| crystal | space group | functional | volume [Å³ per atom] | observed |
|---|---|---|---|---|
| CuO | P42/mmc | PET-MAD-S 1.6 (machine-learned potential) | 11 | CuO (C2/c): volume 10.13 Å³/atom (diffraction) |
| Co₄HfSi₄Zr | No. 65 | DFT-PBE | 13 | - |
| In (indium metal) | No. 229 | DFT (LDA) | 25 | In (I4/mmm): volume 26.14 Å³/atom (diffraction) |
| SeSr₄Te₃ | No. 221 | DFT-PBE | 36 | - |
| wurtzite CuCl | P63mc | DFT-PBEsol | 19 | volume 21.25 Å³/atom (diffraction) |
| half-Heusler lanthanum platinum bismuthide | No. 216 | DFT (r2SCAN) | 28 | - |
| CaPd₂Si₂ | No. 69 | DFT-PBE | 18 | - |
| Mg6SiGe2 | Immm | PBE+D3(BJ) | 21 | - |